{"formula": "A-type yttrium oxide (0001)", "case": "d_slab = 17.3 Å", "xc": "WC", "calculated band gap E_g [eV]": 4.28, "experiment": "bulk Y2O3 (Ia-3): band gap 5.6 eV (approximate)"}
{"formula": "YInSc8Ga2N12", "sg": "C2/m, #12", "xc": "DFT-r2SCAN", "calculated band gap E_g [eV]": 0.83}
{"formula": "ordered In0.75Al0.25P", "sg": "Pmm2, #25", "xc": "HSE06@PBE", "calculated band gap E_g [eV]": 1.64, "experiment": "In0.75Al0.25P (alloy, P63mc): band gap 2.05 eV (nanostructure, 300 K, cathodoluminescence)"}
{"formula": "GeO", "sg": "P4/nmm", "case": "sheet, 1 layer", "xc": "HSE06@PBE", "calculated band gap E_g [eV]": 3.33}